{"formula": "Cl4V", "sg": "P2/m, No. 10", "xc": "r²SCAN+rVV10", "site magnetic moment (max.) [μB]": 0.96, "μ0M [T]": 0.00, "energy by which FM order is favored over the best competing order [meV per magnetic atom]": -2}
{"formula": "CrLi3MnP2", "sg": "Pmm2, No. 25", "xc": "r2SCAN", "net spin moment [μB/atom]": 0.00}
{"formula": "Cr3Li4MnO8", "sg": "C2/m, No. 12", "xc": "r²SCAN+U", "net spin moment [μB/atom]": 0.00}
{"formula": "Cs2F2O4Os", "sg": "R3, No. 146", "xc": "r2SCAN", "net spin moment [μB/atom]": 0.00}
{"formula": "Na2S2Zn", "sg": "I-42d, No. 122", "xc": "r²SCAN, on the structure from r²SCAN+rVV10", "r2SCAN electronic dielectric constant ε∞": 4.28}
{"formula": "GeOsS", "sg": "Pmn2_1, No. 31", "xc": "r2SCAN", "mass density [g cm⁻³]": 10.16, "decomposition energy ΔEd (compound minus competing phases) [meV/atom]": -34, "cohesion energy [eV per atom]": 5.30}
{"formula": "BiFePbS4", "sg": "Imm2, No. 44", "xc": "r²SCAN linear response", "magnon bandwidth from linear-response theory [meV]": 145, "Curie-Weiss temperature from linear response [K]": -1134, "spin-wave velocity (linear response) [km/s]": 63.8}
{"formula": "Cs2NaAlF6", "sg": "Fm-3m", "case": "no spin", "xc": "r2SCAN", "mass density [g cm⁻³]": 4.49, "cohesion energy [eV per atom]": 4.56}
{"formula": "spinel Fe3S4", "xc": "r²SCAN+rVV10", "E_f [eV per atom]": -0.55}
{"formula": "Li6Ni13O32Si6", "sg": "C2/m, No. 12", "xc": "r²SCAN+U", "E_f [eV per atom]": -1.91}
{"formula": "KS3Ta", "sg": "Cmc2_1, No. 36", "case": "element: K", "xc": "PBEsol, harmonic", "minimum PBEsol ω_opt at Γ (< 0 if imaginary) [cm-1]": 29, "PBEsol wavenumber of the highest mode at q = 0 with no LO-TO correction [cm-1]": 454, "min ωph(q) over cell-doubling q (PBEsol, < 0 if imaginary) [cm-1]": -9, "upper edge of the PBEsol phonon spectrum [cm-1]": 466}
{"formula": "K2Na8O5", "sg": "C2/m, No. 12", "xc": "r2SCAN", "average volume per atom [Å3/atom]": 15.8}
{"formula": "Cl5Cs6F7V2", "sg": "P4/mmm, No. 123", "xc": "r²SCAN+U", "mass density [g cm⁻³]": 4.02, "decomposition energy ΔEd (compound minus competing phases) [meV/atom]": 19}
{"formula": "Gd2UO5", "sg": "R-3m", "xc": "r2SCAN", "E_f [eV per atom]": -3.67}
{"formula": "BiLi7Pb", "sg": "P3m1, No. 156", "case": "no spin", "xc": "r2SCAN", "bulk modulus B [GPa]": 26}
{"formula": "Li3V2Mo4O11", "sg": "C2/m", "xc": "r²SCAN+U+rVV10", "E_f [eV per atom]": -2.09}
{"formula": "Ru5Ta3V2", "sg": "P2/m, No. 10", "xc": "PBE", "site magnetic moment (max.) [μB]": 0.84, "μ0M [T]": 0.00, "unsigned degree of spin polarisation at EF [%]": 0.0, "energy by which FM order is favored over the best competing order [meV per magnetic atom]": -26}
{"formula": "F7RhZn", "sg": "Imma, No. 74", "xc": "PBE", "net spin moment [μB/atom]": 0.00}
{"formula": "Ba5Pb4Ra3", "sg": "Pm, No. 6", "xc": "r²SCAN+rVV10", "G [GPa]": 11, "modulus of elasticity [GPa]": 27}
{"formula": "S2Sn", "sg": "P4_2/nmc, No. 137", "xc": "r2SCAN", "average volume per atom [Å3/atom]": 27.1}
{"formula": "GaN3Sr3", "sg": "P6_3/m, No. 176", "xc": "HSE06", "average volume per atom [Å3/atom]": 19.1, "expt.": "volume 19.25 Å³/atom (235 K, diffraction)"}
{"formula": "Bi2MnGaO6", "sg": "P1", "xc": "r²SCAN+U+rVV10", "E_f [eV per atom]": -1.72}
{"formula": "BiEu2O2", "sg": "I4/mmm, No. 139", "xc": "r2SCAN", "bulk modulus B [GPa]": 44}
{"formula": "Au2BaEu2Sb2", "sg": "Immm, No. 71", "xc": "PBE", "net spin moment [μB/atom]": 1.98}
{"formula": "Al4BaEuO8", "sg": "P-31m, No. 162", "xc": "r2SCAN", "average volume per atom [Å3/atom]": 13.6}
{"formula": "BaPdSn2", "sg": "Cmcm, No. 63", "xc": "r2SCAN", "net spin moment [μB/atom]": 0.00}
{"formula": "AlF6LiRb2", "sg": "Fm-3m, No. 225", "xc": "r2SCAN", "average volume per atom [Å3/atom]": 13.2}
{"formula": "CoCr2O5", "sg": "C2/c, No. 15", "xc": "PBE", "average volume per atom [Å3/atom]": 9.6}
{"formula": "Mo5Ta4", "sg": "P-3m1, No. 164", "xc": "r2SCAN", "net spin moment [μB/atom]": 0.00}
{"formula": "MnNi2P2", "sg": "I4/mmm, No. 139", "xc": "r²SCAN+rVV10", "net spin moment [μB/atom]": 0.00}
{"formula": "AlCo4Fe2Si", "sg": "P4/mmm, No. 123", "case": "transition: Curie", "xc": "PBE force theorem, mean field", "MFA Curie temperature from force-theorem Jij [K]": 1529}
{"formula": "LaLiRaTe3", "sg": "Cmcm, No. 63", "xc": "PBE", "E_f [eV per atom]": -1.52}